Computed values

DFT (PBE) run on Ba2 Nb1 O6 Y1 (space group Fm-3m) (remark: doubtful) finished: static dielectric constant ε0 = 80.0; vs expt.: static permittivity 29 (ceramic, 300 K, at 4.9 GHz)
DFT-LDA run on Ca1 Ir1 O3 (space group Cmcm) finished: total magnetic moment per atom = 0.00 Bohr magnetons per atom; vs expt.: saturation moment per atom 0.008 μB (polycrystal, 5 K, SQUID magnetometry)
DFT (PBE) run on tetragonal SrSnO3 (space group I4/mcm), at 7.5 GPa finished: enthalpy with the Pm-3m phase taken as zero = -43.59 meV atom⁻¹
MACE-MPA-0 (machine-learned potential) run on TaNbN2 (space group P3m1) finished: incompressibility = 227 GPa